Simulation summary

| compound | space group | case | theory | remark | result | experiment |
|---|---|---|---|---|---|---|
| GeSi$_5$N$_8$ | I$\bar{4}$, no. 82 | neutral vacant nitrogen site (Va$_{\mathrm{N}}$) (next to 3 Si), supercell of 28 atoms | GW (G0W0@r2SCAN) | doubtful | computed largest spacing between adjacent energy levels near the Fermi level 1.342 eV | - |
| NbS$_3$-I | - | silver at the niobium position (Ag$_{\mathrm{Nb}}$) (site 2 of 2), 1 out of 8 | HSE12 | - | computed largest spacing between adjacent energy levels near the Fermi level 0.891 eV; computed highest occupied to lowest unoccupied eigenvalue gap 0.891 eV | undoped NbS3 (P-1): band gap 1.0 eV (photoconduction edge) |
| beta-ZnP$_2$ | P2$_1$/c, no. 14 | - | sX-LDA | - | computed largest spacing between adjacent energy levels near the Fermi level 1.022 eV; computed highest occupied to lowest unoccupied eigenvalue gap 1.022 eV | band gap 1.6 eV (beta, monoclinic, exciton optical spectroscopy) |
| In$_3$Ga$_5$Se$_8$ | P3m1, no. 156 | tin at the gallium position (Sn$_{\mathrm{Ga}}$) (site 4 of 5), 1 out of 15 | DD-PBE0 | doubtful | computed largest spacing between adjacent energy levels near the Fermi level 0.639 eV; cell spin magnetic moment 1 Bohr magnetons | - |
| Tl2Se2O5 | P1 | - | B3LYP | - | computed largest spacing between adjacent energy levels near the Fermi level 5.016 eV; computed highest occupied to lowest unoccupied eigenvalue gap 5.016 eV | - |
| cubic antiperovskite Ca$_3$SnO | - | barium at the calcium position (Ba$_{\mathrm{Ca}}$), 1 out of 21 | HSE12+SOC | - | computed largest spacing between adjacent energy levels near the Fermi level 0.249 eV; computed highest occupied to lowest unoccupied eigenvalue gap 0.249 eV | - |
| HfGe3O8 | P2/m | Si substituting for Ge (site 2 of 2), 1 in 12 | B1WC | - | computed largest spacing between adjacent energy levels near the Fermi level 3.255 eV; computed highest occupied to lowest unoccupied eigenvalue gap 3.255 eV | - |
| CdSnO2 | P21/m | - | r2SCAN+D3(BJ) | - | computed largest spacing between adjacent energy levels near the Fermi level 1.149 eV; computed highest occupied to lowest unoccupied eigenvalue gap 1.149 eV | - |
| Li2ClBr | P-4m2 | S substituting for Br, 1 in 8 | SCAN | - | computed largest spacing between adjacent energy levels near the Fermi level 4.714 eV; computed highest occupied to lowest unoccupied eigenvalue gap 0.000 eV | - |
| hexagonal NiBaO₃ | P6₃mc | magnesium on the nickel site, 1 in 6 | DSH | doubtful: the cells may be in different spin or electronic states, so their differences needn't come from the stated change | computed largest spacing between adjacent energy levels near the Fermi level 1.010 eV; computed highest occupied to lowest unoccupied eigenvalue gap 1.010 eV | - |
| Ba$_2$Ga$_4$PSe$_7$ | C222, no. 21 | closely spaced dopants | r2SCAN | - | computed largest spacing between adjacent energy levels near the Fermi level 1.199 eV; computed highest occupied to lowest unoccupied eigenvalue gap 0.253 eV | - |
| LuScO$_2$ | R$\bar{3}$m, no. 166 | - | LC-ωPBE+SOC | doubtful | computed largest spacing between adjacent energy levels near the Fermi level 3.724 eV; computed highest occupied to lowest unoccupied eigenvalue gap 3.724 eV | - |
| InAl$_3$P$_2$Sb$_2$ | Cmm2, no. 35 | neutral antimony-on-indium antisite defect (Sb$_{\mathrm{In}}$), supercell of 32 atoms | HSE06 | - | computed largest spacing between adjacent energy levels near the Fermi level 0.594 eV; computed highest occupied to lowest unoccupied eigenvalue gap 0.594 eV | - |
| Pb$_2$Cd$_2$S$_3$Te | Pm, no. 6 | neutral tellurium-on-sulfur antisite defect (Te$_{\mathrm{S}}$) (site 2 of 3), supercell of 32 atoms | vdW-DF2 | - | computed largest spacing between adjacent energy levels near the Fermi level 0.883 eV; computed highest occupied to lowest unoccupied eigenvalue gap 0.883 eV | - |
| Ag$_2$CdGeS$_4$ | Pna2$_1$, no. 33 | - | HSE06 | - | computed largest spacing between adjacent energy levels near the Fermi level 2.034 eV; computed highest occupied to lowest unoccupied eigenvalue gap 2.034 eV | band gap 2.32 eV (UV/vis/NIR diffuse reflectance) |
| MgCu2SiS4 | Pmn21 | - | DD-PBE0 | - | computed largest spacing between adjacent energy levels near the Fermi level 2.983 eV; computed highest occupied to lowest unoccupied eigenvalue gap 2.983 eV | band gap 3.2 eV (orthorhombic) |